Simulation summary

Crystal & Symmetry & Case & Theory & Remark & Maximum site-projected spin moment [μB] & measured \\
\hline
monoclinic MgMnO6Si2 & #15 & - & PBE+U & - & 4.640 & - \\
Sr2GaMnO5F & Pmmm & +1.5% shear strain between [100] and [001] & r2SCAN & not the ground state & 2.444 & - \\
OsCrO4 & C2/m & - & r2SCAN & - & 2.670 & - \\
monoclinic Li3Cr3CoO8 (lithium chromium cobalt oxide) & #12 & - & r2SCAN & - & 2.810 & - \\
orthorhombic Cl2CoCrF2 & #65 & - & PBE & doubtful & 3.089 & - \\
orthorhombic FeNiF4 (iron nickel fluoride) & #65 & - & revPBE & - & 3.776 & - \\
In2MnSnTe4 & I-42m & - & PBEsol & - & 4.039 & - \\
CdCl2-type Cl2Ni & #166 & - & LDA & - & 1.353 & ordered moment = 2.11 μB (for Ni) \\
AgCrHfS4 & P2/m & -0.8% uniaxial strain along [100] & PBE & - & 3.157 & - \\
rhombohedral Mn5O8Sb & #166 & - & PBE+U & - & 4.570 & - \\
rhombohedral AsKNiO4 & #148 & - & r2SCAN & - & 1.690 & ordered moment = 1.8 μB (for Ni, neutron powder diffraction) \\
monoclinic MnFeB8 (manganese iron boride) & #10 & - & LDA & - & 0.512 & - \\